According to r²SCAN, Zn2P2S6 in C2/m has an energy of formation of -0.52 eV/atom.
When MoBr3 (phase not stated) is measured, the formation enthalpy is -283.7 kJ/mol (298.15 K, equilibrium measurements). At the optB88-vdW level, orthorhombic MoBr<sub>3</sub> in Pmmn shows an energy of formation of -0.59 eV/atom.
According to AM05, C15 RbBi<sub>2</sub> has an energy of formation of -0.33 eV/atom.
According to r2SCAN+D3, TiRh3 in Pm-3m has an energy of formation of -0.68 eV/atom.
According to r2SCANh, Pd2Al in Pnma has an energy of formation of -0.90 eV/atom.
At the HSEsol level, Bi2Fe4O9 in Pbam shows an energy of formation of -1.59 eV/atom.
Experiment gives HfMn2 (P63/mmc) a formation enthalpy of -60.9 kJ/mol (powder, high-temperature direct synthesis calorimetry). At the r2SCAN+D3 level, C14 HfMn2 in P63/mmc shows an energy of formation of -0.21 eV/atom.
At the PBE0 level, hexagonal Zr<sub>5</sub>Ge<sub>3</sub> in P6<sub>3</sub>/mcm shows an energy of formation of -0.92 eV/atom.
At the revTPSS level, tetragonal RuIn<sub>3</sub> in P4<sub>2</sub>/mnm shows an energy of formation of -0.14 eV/atom.
In experiments on CuCl2 (C2/m), the formation enthalpy is -218 kJ/mol (298 K). At the PET-OMat (a learned potential that was trained on PBE), at its own relaxed structure and not DFT's level, tolbachite (CuCl<sub>2</sub>) in C2/m shows an energy of formation of -0.50 eV/atom.
When Li2Te (Fm-3m) is measured, the formation enthalpy is -85 kcal/mol (298 K). At the PBE level, antifluorite Li<sub>2</sub>Te in Fm-3m shows an energy of formation of -1.04 eV/atom.
In experiments on CaMoO4 (I41/a), the formation enthalpy is -1541.4 kJ/mol (single crystal, 298 K). According to PBEsol, scheelite-type CaMoO<sub>4</sub> has an energy of formation of -2.59 eV/atom.
At the revTPSS level, Fe2GeO4 in Fd-3m shows an energy of formation of -1.26 eV/atom.
In experiments on Bi2O2Se (I4/mmm), the formation enthalpy is -438 kJ/mol (give or take 0.035, at 298 K, from decomposition pressures). According to PBE, tetragonal Bi<sub>2</sub>O<sub>2</sub>Se in I4/mmm has an energy of formation of -0.95 eV/atom.
Experimentally, SnS2 (P-3m1) has a formation enthalpy of -154 kJ/mol (298 K). According to r²SCAN, 1T-SnS<sub>2</sub> has an energy of formation of -0.49 eV/atom.
Measurements on PrPt (Cmcm) find a formation enthalpy of -206.9 kJ/mol (298 K, high temperature calorimetry). At the r2SCAN+rVV10 level, orthorhombic PrPt in Pnma shows an energy of formation of -1.18 eV/atom.
According to optB88-vdW, B2 ScCu in Pm-3m has an energy of formation of -0.33 eV/atom.
At the PBE0 level, tetragonal LaPd<sub>2</sub>As<sub>2</sub> in I4/mmm shows an energy of formation of -1.11 eV/atom.
At the r2SCAN0 level, orthorhombic Bi<sub>2</sub>I<sub>4</sub>O<sub>13</sub> in P2<sub>1</sub>2<sub>1</sub>2<sub>1</sub> shows an energy of formation of -0.50 eV/atom.
At the vdW-DF2 level, orthorhombic KV<sub>2</sub>O<sub>4</sub>(IO<sub>3</sub>)<sub>3</sub> in Ima2 shows an energy of formation of -1.35 eV/atom.
At the r2SCANh level, P2Se5 in P21/c shows an energy of formation of -0.05 eV/atom.
When Cr3Si (Pm-3n) is measured, the formation enthalpy is -33 kcal/mol, or -0.358 eV/atom (298 K). At the revPBE level, A15 Cr<sub>3</sub>Si shows an energy of formation of -0.32 eV/atom.
When AuCl3 (P21/c) is measured, the formation enthalpy is -118 kJ/mol (monoclinic, 298.15 K). According to PBE, AuCl3 in P21/c (remark: it relaxed far from the starting structure) has an energy of formation of -0.33 eV/atom.
As measured, FeTe2 (Pnnm) has a formation enthalpy of -0.249 eV/atom (298 K). At the r²SCAN level, marcasite FeTe<sub>2</sub> shows an energy of formation of -0.06 eV/atom.